- MnAl2Si (space group P63/mmc), (11-20) surface: r²SCAN work function 4.44 eV
- MgGa2GeN4 (space group No. 31): r2SCAN+rVV10 energy of formation -0.75 eV/atom
- ZrTiB4 (space group No. 191): PBEsol+DMFT at 600 K with a fixed double counting magnetic ions' share of the states at the poorer edge of the gap by DMFT, taken as 0 if there is no gap or a wide band sets it 0.00 %
- 6H-BaFeO3: r²SCAN bulk modulus 143 GPa; vs observed: BaFeO3 (Pm-3m): bulk modulus 120 GPa (powder X-ray diffraction in a diamond-anvil cell to 50 GPa)
- Zr2S3 (space group No. 12): r²SCAN density 4.51 g/cm³, energy above competing phases -12 meV/atom, cohesive energy 5.92 eV/atom, states at Fermi level 0.47 per eV per atom; vs observed: Zr2S3 (phase not stated): density 4.29 g/cm³
- Ba3Sc2O5Cl2 (space group No. 139): HSE06 theoretical band gap 5.21 eV
- NaIO3 (space group Pnma): HSE06 theoretical band gap 5.11 eV
- WSi (space group P213), (210) surface: r²SCAN work function 4.64 eV